TaNi [No. 123] by DFT (PBEsol) => volume 13.8 Å³/atom
AlTaO<sub>4</sub> [No. 15] by DFT (PBEsol) => volume 9.4 Å³/atom; vs experiment: AlTaO4 (C2/m): volume = 11.73 Å³/atom (diffraction)
TaAu5 [C2/m], at 3 GPa by HISS+SOC => volume 17.0 Å³/atom
KNaSe<sub>6</sub>At<sub>2</sub> [No. 146] by r2SCAN meta-GGA => volume 39.8 Å³/atom
tetragonal YNbO4 [I41/a] by r2SCAN meta-GGA => volume 12.4 Å³/atom; vs experiment: YNbO4 (C2/c): volume = 12.36 Å³/atom (diffraction)
MgZn<sub>2</sub>SeTe<sub>2</sub> [No. 156] by PET-OMat-S+D3(BJ) (machine-learned potential) => volume 27.7 Å³/atom
yavapaiite-type BaGeP2O8 [C2/m] by r2SCAN meta-GGA => volume 13.0 Å³/atom; vs experiment: volume = 12.95 Å³/atom (293 K, diffraction)
Cd<sub>2</sub>Zn<sub>3</sub>Se<sub>2</sub>Te<sub>3</sub> [No. 160] by r²SCAN+D4 => volume 28.3 Å³/atom
rock salt BaO, +0.5% biaxial strain in the (110) plane by DFT (PBEsol) => volume 21.1 Å³/atom
wurtzite MgSe [No. 186] by r2SCAN meta-GGA => volume 26.3 Å³/atom
ZrRuIrSi<sub>2</sub> [No. 119] by r2SCAN meta-GGA => volume 15.5 Å³/atom
Cu2GeTe3 [Imm2], -0.75% uniaxial strain along [001] by r²SCAN+SOC => volume 26.8 Å³/atom
RbCrS<sub>2</sub> [No. 160] by HSE06 hybrid DFT => volume 21.6 Å³/atom
KMgZnBO3Br2 [R3] by DFT (PBEsol) => volume 22.6 Å³/atom
SrRhSn [P4/nmm] by DFT (PBEsol) => volume 25.0 Å³/atom
Pt6AuSb [Fm-3m] by DFT (PBEsol) => volume 15.9 Å³/atom
ZrSnS<sub>2</sub>Te<sub>2</sub> [No. 156] by r²SCAN+D3(BJ) => volume 27.3 Å³/atom
Cu<sub>3</sub>Sn [No. 139] by HSE06 hybrid DFT => volume 14.4 Å³/atom; vs experiment: Cu3Sn (Cmcm): volume = 14.29 Å³/atom (293 K, diffraction)
SnCu [No. 63] by DFT (PBEsol) => volume 17.8 Å³/atom; vs experiment: SnCu (P63/mmc): volume = 19.33 Å³/atom (diffraction)
CuAu-ordered AlGaN2 [P-4m2] by DFT (PBEsol) => volume 10.9 Å³/atom
HfTi<sub>2</sub>Pt<sub>4</sub>Bi<sub>4</sub> [No. 121] by PBE0-1/3+SOC => volume 22.8 Å³/atom
SnPt3Ge2 [P6/mmm] by r2SCAN meta-GGA => volume 18.9 Å³/atom
WP<sub>2</sub> [No. 12], -3% uniaxial strain along [100] by r2SCAN meta-GGA => volume 14.4 Å³/atom; vs experiment: unstrained WP2 (C2/m): volume = 14.60 Å³/atom (diffraction)
chalcopyrite AgInS<sub>2</sub>, -4.5% biaxial strain in the (001) plane by GAM => volume 25.5 Å³/atom; vs experiment: unstrained AgInS2 (I-42d): volume = 24.16 Å³/atom (diffraction)
Sc<sub>2</sub>NO [No. 12] by DFT (PBEsol) => volume 10.9 Å³/atom
OsAu<sub>5</sub> [No. 65] by DFT (PBEsol) => volume 16.5 Å³/atom
GaAl<sub>4</sub>N<sub>5</sub> [No. 82], at 10 GPa by DFT-LDA => volume 10.0 Å³/atom
SnS [No. 62], -1.2% uniaxial strain along [001] by MS0 => volume 25.1 Å³/atom; vs experiment: unstrained SnS (Pnma): volume = 24.54 Å³/atom (diffraction)
Sr<sub>2</sub>CuO<sub>2</sub>Se [No. 123] by HSE06 hybrid DFT => volume 17.8 Å³/atom
Ge<sub>9</sub>C [No. 160] by r²SCAN+rVV10 => volume 20.5 Å³/atom
Cd<sub>2</sub>MgTe<sub>3</sub> [No. 44] by r2SCAN meta-GGA => volume 34.7 Å³/atom
CaO<sub>2</sub> [No. 71], at 5 GPa by r²SCAN-L => volume 12.2 Å³/atom